Computed values

r²SCAN+rVV10 predicts that AcSbS3 in P21/c has a formation energy of -1.45 eV/atom.
r2SCAN meta-GGA predicts that the (010) surface of Li3AsO4 in Pmn21 has a surface energy of 0.54 J/m2.
r2SCAN meta-GGA predicts that Mg2NbN3 in C2/c has a bulk modulus of 200 GPa.
r2SCAN meta-GGA gives wolframite-type manganese(II) molybdate a shear modulus of 49 GPa and a Young's modulus of 131 GPa.
r²SCAN+rVV10 gives the copper molybdenum sulfide CuMoS2 in P21/c, #14 a volume of 16.3 Å³/atom.
HSE06+D3 predicts that the cobalt molybdenum fluoride CoMoF7 in P-1, #2 (remark: the magnetic order is undecided) has a largest atomic moment of 2.64 μB, a magnetisation of 0.00 T and a lead of parallel spins over the best other order of -17 meV per magnetic atom.
r2SCAN meta-GGA predicts that the (100) surface of manganese cobalt arsenide MnCo2As in I-4, #82 (remark: perhaps lowered by a distortion) has a surface energy of 0.95 J/m2.
r2SCAN meta-GGA gives TiMn2Rh in P4/mmm a net magnetic moment of 0.17 μB/atom.
r2SCAN meta-GGA predicts that the (112) surface of iron silicide Fe5Si3 in I4/mcm, #140 has a work function of 4.55 eV.
r2SCAN meta-GGA predicts that ZnU2O6 in P321 has a volume of 13.4 Å³/atom.
r²SCAN+rVV10 predicts that Mn2GeTe4 in P-4m2, #115 has a bulk modulus of 22 GPa.
r²SCAN+rVV10 gives C42H22O2N6S8(01-2) surface in P-1, #2 a surface energy of 0.16 J/m2.
r2SCAN meta-GGA predicts that HfTi7MnB18 in P6mm has a density of 5.47 g/cm³, an energy above competing phases of 5 meV/atom, a cohesive energy of 6.72 eV/atom and a states at Fermi level of 0.11 per eV per atom.
r2SCAN meta-GGA predicts that Si3B22C4(01-1) surface in P1, #1 has a surface energy of 2.50 J/m2.
r2SCAN meta-GGA predicts that the Sr-Mg compound Sr4Mg3 in I4/mmm, #139 has a volume of 40.1 Å³/atom.
DFT (PBEsol) gives the Zr-Ta-Co compound ZrTaCo2 in Pmmn, #59 a bulk modulus of 193 GPa.
r2SCAN meta-GGA predicts that α-manganese monoarsenide has a volume of 17.3 Å³/atom. When MnAs (Pnma) is measured, the volume is 16.73 Å³/atom (diffraction).
r2SCAN meta-GGA gives the magnesium hafnium boride Mg3Hf5B8 in P-6m2, #187 a density of 8.41 g/cm³, an energy above competing phases of 10 meV/atom, a cohesive energy of 6.20 eV/atom and a states at Fermi level of 0.15 per eV per atom.
r2SCAN meta-GGA predicts that the calcium rhodium oxide Ca2RhO5 in Pnma, #62 has a volume of 12.1 Å³/atom.
r2SCAN meta-GGA predicts that the zinc titanium nitride Zn3Ti2N4 in P-4m2, #115 has a net magnetic moment of 0.00 μB/atom.
r²SCAN+U+rVV10 predicts that the nickel molybdenum chloride Ni2Mo3Cl14 in P1, #1 has a largest atomic moment of 2.12 μB and a magnetisation of 0.05 T.
r2SCAN meta-GGA predicts that the manganese aluminum silicide Mn4Al3Si5 in C2, #5 has a bulk modulus of 152 GPa.
r2SCAN meta-GGA gives the strontium beryllium germanide SrBeGe in P63/mmc, #194 a bulk modulus of 57 GPa.
r²SCAN+rVV10 gives BiNbSb2Te6 in C2/m, #12 a density of 6.64 g/cm³, an energy above competing phases of 96 meV/atom, a cohesive energy of 3.19 eV/atom and a states at Fermi level of 0.14 per eV per atom.
r²SCAN+rVV10 gives SnGe2O5 in P-3 a formation energy of -1.76 eV/atom.
r2SCAN meta-GGA gives Ru3Rh in Pm-3m a net magnetic moment of 0.00 μB/atom.
r2SCAN meta-GGA gives Sr3WCr2MnCu2 in P-3m1, #164 a largest atomic moment of 3.67 μB, a magnetisation of 0.00 T and a size of the spin polarisation at Fermi level of 0.00 %.
r²SCAN+U gives the potassium copper vanadium fluoride KCuVF7 in C2/c, #15 a formation energy of -2.72 eV/atom.
r2SCAN meta-GGA predicts that the manganese gallium phosphide Mn2Ga6P in Cmm2, #35 has a formation energy of -0.16 eV/atom.
r²SCAN+rVV10 gives the niobium rhodium arsenide Nb3Rh2As2 in P21/m, #11 a volume of 15.8 Å³/atom.
r²SCAN+rVV10 predicts that HfSnWSe6 in P-31m (remark: the magnetic order is undecided) has a net magnetic moment of 0.00 μB/atom.
r2SCAN meta-GGA gives Sr3La2As4 in P21/m a formation energy of -1.53 eV/atom.